Computed values

[r²SCAN] Au1 Ga3 Nb2 (space group P6₃/mmc, hexagonal): imaginary part of the dielectric constant due to interband transitions at 3 eV = 15, imaginary part of the dielectric constant due to interband transitions at 5 eV = 15
[r²SCAN] Cu1 Ga1 Mg1 Pt1 (space group F4̄3m, cubic): per-atom electron population of the occupied Pt(5d) states = 9.2, normalized first moment of the occupied Pt 5d projected density of states about EF = -3.78 eV, per-atom electron population of the occupied Cu(3d) states = 9.8, normalized first moment of the occupied Cu 3d projected density of states about EF = -3.33 eV, per-atom electron population of the occupied Ga(4s) states = 1.3, normalized first moment of the occupied Ga 4s projected density of states about EF = -7.42 eV
[r²SCAN+SOC] O3 Sb1 Tl1 (space group P3̄1c, trigonal): electronic band gap at the r2SCAN+SOC level = 2.70 eV
[r²SCAN+rVV10] C₁₀H₈MnN₆O₄S₂ (space group P1̄, triclinic): per-atom electron population of the occupied N(2p) states = 2.8, N 2p-band center vs. VBM (occupied states) = -6.41 eV, per-atom electron population of the occupied H(1s) states = 0.6, H 1s-band center vs. VBM (occupied states) = -7.78 eV, per-atom electron population of the occupied S(3p) states = 4.3, S 3p-band center vs. VBM (occupied states) = -2.58 eV
[r²SCAN+rVV10] Br6 In1 Na2 Rb1 (space group R3, rhombohedral): average Bader charge of Rb = 0.85 e, average Bader charge of Na = 0.88 e, average Bader charge of In = 1.55 e, average Bader charge of Br = -0.69 e
[r²SCAN+rVV10] As2 Li1 Rb1 Si1 (space group C2/m, monoclinic): theoretical smallest direct gap = 0.37 eV
[r²SCAN+U shifted to the HSE06 gap] Fe2 Mn1 O12 P3 (space group C2/c, monoclinic): n∞ = 1.90, electronic dielectric constant = 3.60, index of refraction n for 589 nm light = 2.07, Δn(λ → ∞) = 0.195, optical anisotropy Δn (589 nm) = 0.356, direct absorption onset at α = 1 μm⁻¹ = 2.32 eV
[r²SCAN] In2 Rh3 Se2 (space group R3̄m, rhombohedral): R at λ = 450 nm = 40 %, R at λ = 550 nm = 46 %, R at λ = 633 nm = 48 %, R at λ = 650 nm = 50 %
[r²SCAN] Cu2AlSe2S (space group Cc): enthalpy of formation = -0.63 eV/atom
[r²SCAN] C40 tantalum digermanide: enthalpy of formation = -0.20 eV/atom
[r²SCAN] Ag1 Ca3 Zn1 (space group P2₁/m, monoclinic): per-atom electron population of the occupied Ag(4d) states = 9.9, normalized first moment of the occupied Ag 4d projected density of states about EF = -5.03 eV, per-atom electron population of the occupied Zn(3d) states = 10, normalized first moment of the occupied Zn 3d projected density of states about EF = -7.41 eV
[r²SCAN] SrPd2Si (space group Pmmn): elastic constant C11 = 144 GPa, elastic constant C12 = 59.2 GPa, elastic constant C13 = 43.1 GPa, elastic constant C22 = 101 GPa, elastic constant C23 = 47.6 GPa, elastic constant C33 = 97.4 GPa
[r²SCAN] Cs1 H6 Na1 Si1 (space group P312, trigonal): energy above the convex hull = 51 meV per atom, cohesive energy (E_coh) = 2.43 eV/atom, volumetric mass density = 2.18 g cm⁻³
[r²SCAN+U] Ba1 Co1 Mg30 O32 (space group P4/mmm, tetragonal): energy above the convex hull = 86 meV per atom, volumetric mass density = 3.82 g cm⁻³
[r²SCAN+rVV10 shifted to the HSE06 gap] C₆H₁₈MgN₄O₁₂S₂ (space group P1̄, triclinic): direct absorption onset at α = 1 μm⁻¹ = 6.23 eV, theoretical offset of the absorption onset above the band gap = 0.06 eV, direct absorption onset at α = 10 μm⁻¹ = 6.47 eV, linear absorption coefficient (direct transitions, 589 nm) = 0.00 per μm, ideal solar cell efficiency for a 0.5 μm thick absorber with direct absorption only = 0.0 %
[r²SCAN+rVV10] C₂₆H₂₈CdN₄O₈ (space group P1̄, triclinic): ratio of bulk modulus to shear modulus = 2.68, longitudinal sound velocity vL = 4.27 km s⁻¹, transverse wave speed cT = 2.13 km s⁻¹, mean sound velocity vm = 2.39 km s⁻¹, characteristic Debye temperature Θ = 339 K, minimum lattice thermal conductivity κ_min = 1.1 W m⁻¹ K⁻¹
[r²SCAN] RbLaGe(CN2)4 (space group I-4): ⟨V_Bader⟩(Rb) = 29.2 Å3, ⟨V_Bader⟩(La) = 18.6 Å3, ⟨V_Bader⟩(Ge) = 9.0 Å3, ⟨V_Bader⟩(C) = 7.3 Å3, ⟨V_Bader⟩(N) = 19.3 Å3
[r²SCAN] Ag2 Ba1 Sn2 (space group P4/nmm, tetragonal): ε1 at 633 nm = -4.8, imaginary part of the dielectric function at 633 nm = 7.9
[r²SCAN] HfPdGe (space group P21/m): D(EF) with spin-orbit interaction = 0.22 per eV per atom
[r²SCAN+U+rVV10] C2H6CoO6 (space group P21/c): mean atomic volume = 9.2 Å³/atom; vs experimental value: volume 9.44 Å³/atom (100 K, diffraction)
[r²SCAN+rVV10] As1 In1 Te1 Zn1 (space group R3m, rhombohedral): valence-band separation Ev1 − Ev2 = 0.00 eV
[r²SCAN+rVV10] SiTe2 (space group P21/c): linear pressure coefficient of Eg = -273 meV/GPa, theoretical change in band gap per unit volumetric strain = 3.95 eV, theoretical direct band gap deformation potential ∂Eg,dir/∂ln V = 2.03 eV, hydrostatic bulk modulus = 14.5 GPa
[r²SCAN] ZrCo4Pt (space group F-43m): unscreened Drude ħω_p = 3.37 eV, lowest plasmon excitation energy = 10.18 eV, −Re(ε)/Im(ε) at a wavelength of 633 nm = 0.22, solar absorptance of an opaque sample = 37 %, daylight transmittance of a 10 nm film = 23 %, mean interband ε″ (800–2500 nm) = 56
[r²SCAN+U] I6 K1 Tl1 U1 (space group P3̄1c, trigonal): electric field gradient Vzz at K = -0.33 ×10²¹ V/m², (Vxx − Vyy)/Vzz at the K site = 0.90, unsigned quadrupole coupling constant (QCC) of K = 0.488 MHz, highest ν_NQR(K) = 0.275 MHz, electric field gradient Vzz at Tl = 3.36 ×10²¹ V/m², (Vxx − Vyy)/Vzz at the Tl site = 0.17